rev-vdW-DF2 run on CaSbS₂F in P4/nmm, no. 129 finished: volume = 20.3 Å³/atom
DFT-PBEsol run on NbW₂Ge₂Si₄ in Fmm2, no. 42 finished: density of states within about 0.2 eV of the Fermi level = 0.284 states/eV per atom
DFT-PBEsol run on Ti₄CoCu₈Al₃ in P4/mmm, no. 123, at 8 GPa finished: net magnetic moment = 0.19 μB/atom
PBEsol+D3(BJ) run on LiI in P63/mmc finished: shear modulus (Hill average) = 17.21 GPa, Young's modulus (Hill average) = 42.73 GPa, Poisson's ratio (Hill average) = 0.242, longitudinal speed of sound in a polycrystal = 3.310 km/s, transverse speed of sound in a polycrystal = 1.931 km/s; vs expt.: LiI (Fm-3m): longitudinal speed of sound 2.846 km/s (isotropic speed); LiI (NaCl structure, Fm-3m): shear modulus 10.89 GPa (polycrystal, 298 K, Voigt-Reuss-Hill average of single-crystal constants, from single-crystal elastic constants), Young's modulus 27.45 GPa (polycrystal, 298 K, Voigt-Reuss-Hill average of single-crystal constants, from single-crystal elastic constants), transverse speed of sound 1.609 km/s (polycrystal, derived from elastic constants and density, VRH average); LiI (rock salt, Fm-3m): Poisson's ratio 0.261 (single crystal, 295 K, Hill average of single-crystal constants, ultrasonic pulse)
PBEsol+DMFT run on MnPtPdCu in F-43m (remark: not the ground state) finished: largest lasting moment of a d shell in the paramagnet = 3.987 μB, largest instantaneous moment of a d shell = 4.084 μB
DFT (r2SCAN) run on ScZrRuIn in P4mm, no. 99 finished: formation energy = -0.61 eV/atom
optB88-vdW run on cubic perovskite SrFeO₃, +2% biaxial strain in the (111) plane finished: net magnetic moment = 0.70 μB/atom; vs expt.: unstrained SrFeO3 (Pm-3m): saturation moment per atom 0.7 μB (in a saturating field, 4 K, pulsed-field magnetization along [111])
DFT (r2SCAN) run on Pb2HgSnTeSe3 in Pm, at 6 GPa finished: calculated band gap = 0.00 eV
DFT-PBEsol run on LaYAl₂O₆ in Imm2, no. 44, at 9 GPa finished: calculated band gap = 4.10 eV
PET-MAD-S 1.6 (machine-learned potential) run on Pd₃Ge in Pmmn, no. 59 finished: formation energy = -0.35 eV/atom
DFT (r2SCAN) run on Ba₃Ge₂Si₂ in Immm, no. 71, +2.25% biaxial strain in the (001) plane finished: lattice constant a = 4.286 Å, lattice constant b = 5.207 Å, lattice constant c = 19.05 Å, density = 4.792 g/cm³, mean distance to the nearest neighbour = 2.904 Å, shortest distance from Ge to its first shell of neighbours = 2.524 Å
PET-OMat-S (machine-learned potential) run on Zr3Ga3Al2 in Pmmm, +1.5% biaxial strain in the (100) plane finished: energy relative to the unstrained cell = 4.558 meV/atom, mean in-plane stress, positive in tension = 2.345 GPa
DFT (LDA) run on Mn₂PbAl in P4/mmm, no. 123, on the lattice of Mn2GaAl finished: density of states within about 0.2 eV of the Fermi level = 0.917 states/eV per atom, mean Fermi velocity = 2.675 10⁵ m/s, spin polarisation near the Fermi level = -68.32 %, largest spin moment on one atom = 1.394 μB
PET-MAD-S 1.6 (machine-learned potential) run on Hf4N3 in R-3m finished: formation energy = -1.67 eV/atom
BEEF-vdW run on TlCuSe in P6₃/mmc, no. 194 (remark: doubtful: differences from other cells or methods may come from unequal k-meshes, smearings or other settings) finished: elastic constant C44 = 13.91 GPa
DFT (LDA) run on HfVMoGa₄ in I4̄m2, no. 119 finished: density of states within about 0.2 eV of the Fermi level = 0.544 states/eV per atom
SevenNet-l3i5 (machine-learned potential) run on ordered Ta₀.₂₅Nb₀.₇₅N in P2₁/m, no. 11 finished: volume = 11.1 Å³/atom
PET-OMat-S (machine-learned potential) run on AgCu₈ in P3̄1m, no. 162, +0.5% uniaxial strain along [1-100] finished: energy relative to the unstrained cell = 0.097 meV/atom, uniaxial stress, positive in tension = 0.505 GPa
DFT (r2SCAN) run on Hg₂SiS₄ in I4̄2m, no. 121 finished: mean electron effective mass = 0.21 m_e
optB88-vdW run on Bi₂YS₄Cl in C2/m, no. 12 finished: hole mass (harmonic mean over directions) = 0.843 m_e
SCAN run on CsInSe in P4/nmm, no. 129 finished: median energy of the optical transitions = 3.584 eV
DFT (r2SCAN) run on ordered YSe₀.₈S₀.₂ in I4/mmm, no. 139 finished: volume = 23.4 Å³/atom
TM run on In3Ga2As3Sb2 in I-4m2, -2.4% uniaxial strain along [100] finished: volume = 27.9 Å³/atom
PET-OMAD-S+D3(BJ) (machine-learned potential) run on rhombohedral S, at 1 GPa finished: lowest optical phonon at the zone centre (negative if imaginary) = 120.1 cm⁻¹